MnP-type NiSi, at 15 GPa / PBE+rVV10L / computed band-gap energy 0.00 eV [measured: NiSi (Pnma) at ambient pressure: band gap = 0 eV (a metal, no gap)]
α-PbO2-type ZnF2 / DFT (PBEsol) (remark: doubtful) / directionally averaged hole effective mass (harmonic mean) 3.352 m_e
CaCuOSe [Pmmm, no. 47] / DFT (LDA) (remark: doubtful) / electronic density of states near the Fermi level (within about 0.2 eV) 0.298 states/eV per atom
HfTi3NbN5 [R3m], +1% biaxial strain in the (0001) plane / SevenNet-0 (machine-learned potential) / V/N 10.4 Å^3/atom
Fe2Co2Pd3Ni [P2/m], +0.8% biaxial strain in the (001) plane / EAM (force field) / V/N 12.9 Å^3/atom
Ga4AlN5 [I-4, no. 82] / DFT (PBEsol) / effective mass of electrons 0.20 m_e
NaLaHf2O6 [I-42m, no. 121] / DFT (PBEsol) (remark: doubtful) / effective mass of electrons 1.19 m_e
Al2AsP [P3m1, no. 156], biaxial ε∥ = -1.5%, (10-10) plane / GFN1-xTB (tight binding) / lowest zone-centre optic mode frequency (negative when imaginary) 61.57 cm-1
PbZnTe2 [R3m, no. 160] / DFT (PBEsol) / V/N 35.5 Å^3/atom
Li3IrMn2O6 [C2/m, no. 12] / PBE+U / ΔHf -1.90 eV/atom
Bi2SSeTe, 2D slab / DFT (PBEsol) / lowest zone-centre optic mode frequency (negative when imaginary) 42.82 cm-1
BiRhO2S [P4mm, no. 99] / DFT (PBEsol) / electronic density of states near the Fermi level (within about 0.2 eV) 0.507 states/eV per atom